Calculated properties

MoReS<sub>2</sub>Se<sub>2</sub> in P-6m2, hexagonal by PBE+D3(BJ) -> V/N 18.7 Å3/atom
SnGeSiO<sub>6</sub> in P2, monoclinic by PBE -> V/N 17.8 Å3/atom
lonsdaleite (C) in P6<sub>3</sub>/mmc, hexagonal by rev-vdW-DF2 -> V/N 5.7 Å3/atom; vs experimental value: volume 5.56 Å³/atom (diffraction)
RuIrSi4 in R-3m, at 2.5 GPa by PET-OMAD-S (machine-learned potential) -> V/N 14.7 Å3/atom
NbInO<sub>4</sub> in P-4m2, tetragonal by PBEsol -> V/N 11.2 Å3/atom; vs experimental value: NbInO4 (P2/c): volume 11.96 Å³/atom (diffraction)
sodalite-type MgO by rigid-ion Morse (force field) -> V/N 15.0 Å3/atom; vs experimental value: MgO (Fm-3m): volume 9.35 Å³/atom (300 K, diffraction)
Al2B4N5P in Amm2 by rev-vdW-DF2 -> V/N 10.9 Å3/atom
InBPAs in R3m, rhombohedral, P = 2.5 GPa by PBE -> V/N 17.7 Å3/atom
ordered Mg<sub>0.5</sub>Zn<sub>0.5</sub>O in P-3m1, trigonal, uniaxial strain ∥ [11-20]: -2.4% by rigid-ion Morse (force field) -> V/N 9.2 Å3/atom
B2 MnNi by PBE -> V/N 12.4 Å3/atom; vs experimental value: volume 13.23 Å³/atom (diffraction)
Ti<sub>2</sub>SnHfO<sub>8</sub> in P2, monoclinic by r2SCAN -> V/N 12.7 Å3/atom
Ag<sub>2</sub>CuCo in P4/mmm, tetragonal by LDA -> V/N 13.3 Å3/atom